Computed values

Task: estimate the r²SCAN+U result for trirutile iron tellurate.
Answer: max. atomic moment 4.02 μ_B, saturation magnetic polarisation Js 0.00 T and E(lowest non-FM order) − E(FM) -85 meV per magnetic atom
In experiments on it, the ordered moment is 4.19 μB (powder, for Fe, 4.2 K, neutron diffraction).

Q: What does r²SCAN+U give for Cr₂Mg₃Si₃O₁₂ garnet?
A: The theoretical density is 3.85 g cm⁻³ and the energy above the lowest-energy combination of other phases is 49 meV per atom.
As measured, it has a density of 3.86 g/cm³ (knorringite).